First-principles data

trigonal HfZrTiN3 in #156, neutral N vacancy (next to 3 Ti and 3 Zr), 24-atom cell, μi = μi(pure element) by PET-OMat-S (machine-learned potential) => formation energy 3.01 eV
monoclinic Ga4TeSeS2 in #6 by DFT (PBE) => bulk modulus 32 GPa
tetragonal TaSiAs in #129, (100) slab, 8.7 Å thick film by DFT (r2SCAN) => ⟨dNN⟩ 2.572 Å, separation of the film's two opposite outermost atomic planes 7.026 Å, minimum interatomic distance 2.460 Å
monoclinic ordered Ta0.2Nb0.8Ru in #12, (100) slab, 13.2 Å thick film by DFT (r2SCAN) => DOS near EF (about ±0.2 eV) 0.633 states/eV per atom
orthorhombic Cd3SeTe2 in #44 by Stillinger-Weber (force field) => volume 31.8 Å³/atom
orthorhombic Ta2S5 in #59, substitutional W impurity at the Ta site, substituted fraction x = 1/8 by DFT (PBEsol) => energy of substitution 1.53 eV
rutile GeO2 in P42/mnm by HSE03 => calculated band-gap energy 3.24 eV [measured: band gap = 4.68 eV (rutile, 10 K, optical absorption)]
zinc blende ZnSe, (110) slab, 18.3 Å thick film by DFT (LDA) (remark: doubtful: it includes the strain energy of another functional's geometry) => γ_surf 0.51 J/m² [measured: surface energy = 0.6 J/m² ((110) face, fracture energy, fracture experiments)]